Calculated properties

GGA-PBEsol gives BaAuSi (space group Pmma) an incompressibility of 59 GPa. r2SCAN+rVV10 predicts that orthorhombic Al5NAs4 (space group #44) has an atomic volume of 19.6 Å³/atom. GGA-PBEsol predicts that Cs2SeF2Br2Cl2 (space group Fmmm) has a ΔHf of -1.54 eV/atom. Experimentally, GaAl2N3 (alloy, P63mc) has a band gap of 4.87 eV (film, optical transmittance and reflectance). r2SCAN0 gives trigonal GaAl2N3 (space group #156) ([0001] axis strained uniaxially by -3%) a computed energy gap of 5.48 eV. GGA-PBEsol predicts that orthorhombic SrPdPt2O6 (space group #65) ((100) plane strained biaxially by +4.5%, remaining dimensions unchanged) has an average DOS within approximately ±0.2 eV of the Fermi level of 0.344 states/eV per atom, a total energy per atom referenced to zero strain of 56.21 meV/atom and a mean in-plane stress (negative in compression) of 14.63 GPa. DD-r2SCANH gives KYS2 (space group R-3m) (-1% biaxial strain in the (11-20) plane) a computed minimum direct energy gap of 4.866 eV. r²SCAN predicts that fluorite-type PtSn2 has an elastic tensor component C44 of 24.45 GPa, a VRH Poisson's ratio of 0.380, a longitudinal acoustic velocity (polycrystalline average) of 3.674 km/s, a vt (polycrystal) of 1.619 km/s and a Debye characteristic temperature from elastic data of 192.0 K. HSE gives cubic Mg6ZrS8 (space group #225) a computed energy gap of 3.01 eV. PET-OMat-S (machine-learned potential) predicts that monoclinic Ti3ZnCu2Ga6 (space group #12) has an atomic volume of 14.9 Å³/atom. MACE-MPA-0 (machine-learned potential) predicts that cubic LiYPtSi (space group #216) has a polycrystalline shear modulus in the Voigt-Reuss-Hill approximation of 33.91 GPa, an E_Hill of 92.55 GPa, an elastic tensor component C11 of 152.2 GPa, an elastic tensor component C12 of 94.72 GPa, an elastic tensor component C44 of 37.89 GPa and a VRH Poisson's ratio of 0.364. r²SCAN predicts that monoclinic Ba5AsP7 (space group #8) has a lowest zone-center optical phonon frequency (negative if imaginary) of 28.36 cm^-1. GGA-PBEsol predicts that tetragonal Mg2Lu2Zr (space group #139) has a lowest zone-center optical phonon frequency (negative if imaginary) of 70.15 cm^-1. GGA-PBEsol predicts that tetragonal SrAuZn2Sn (space group #107) has an average DOS within approximately ±0.2 eV of the Fermi level of 0.366 states/eV per atom, an unscreened plasma energy averaged over polarisation directions of 5.421 eV, a free-carrier plasma energy in the ab plane of 5.041 eV, an intraband plasma frequency ωp (E ∥ c) of 6.110 eV, a ρ × λ (directional average) of 14.59 10⁻¹⁶ Ω m² and a product of resistivity and electron mean free path in the ab plane of 15.32 10⁻¹⁶ Ω m². r²SCAN gives tetragonal KLiMg2As2 (space group #99) a ΔHf of -0.77 eV/atom. When GaPO4 (trigonal, P3121) is measured, the formation enthalpy is -1413 kJ/mol. HSE predicts that cubic GaPO4 (gallium phosphate) (space group #216) has a ΔHf of -2.27 eV/atom. LDA gives tetragonal CaAuMgSi2 (space group #119) a lowest zone-center optical phonon frequency (negative if imaginary) of 107.9 cm^-1. LDA predicts that cubic Pt2CuZn (space group #225) has an atomic volume of 13.2 Å³/atom. SevenNet-0 (machine-learned potential) gives tetragonal HfPdAl2 (space group #123) a polycrystalline shear modulus in the Voigt-Reuss-Hill approximation of 46.02 GPa, an E_Hill of 123.7 GPa, an elastic tensor component C11 of 171.0 GPa, an elastic tensor component C12 of 109.0 GPa, an elastic tensor component C13 of 114.4 GPa and an elastic tensor component C33 of 169.7 GPa. GGA-PBEsol predicts that trigonal RbLiTeI6 (space group #149) has an elastic tensor component C33 of 8.15 GPa, an elastic tensor component C44 of 4.33 GPa, a VRH Poisson's ratio of 0.322, a longitudinal acoustic velocity (polycrystalline average) of 1.838 km/s, a vt (polycrystal) of 0.942 km/s and a Debye characteristic temperature from elastic data of 88.96 K. r2SCAN+D3(BJ) gives trigonal TiMo3S6Te2 (space group #156) ((0001) plane strained biaxially by +3%, remaining dimensions unchanged) a lowest zone-center optical phonon frequency (negative if imaginary) of 15.73 cm^-1. r2SCAN+D3(BJ) gives triclinic H2InBr5 (space group #1) (remark: without LO-TO splitting) an ω_max(Γ) of 2385 cm^-1. SevenNet-0 (machine-learned potential) gives Ga2Al3As5 (space group Cm) a polycrystalline shear modulus in the Voigt-Reuss-Hill approximation of 30.90 GPa, an E_Hill of 79.80 GPa, a VRH Poisson's ratio of 0.291, a Vickers hardness HV from an empirical formula of 4.666 GPa, a longitudinal acoustic velocity (polycrystalline average) of 5.009 km/s and a vt (polycrystal) of 2.718 km/s. HSE predicts that trigonal Zr2PdNi3Al2 (space group #156) has a computed energy gap of 0.00 eV. In experiments on LuNiSb (F-43m), the volume is 20.04 Å³/atom (diffraction). GGA-PBEsol predicts that half-Heusler LuNiSb (space group #216) has an atomic volume of 19.7 Å³/atom.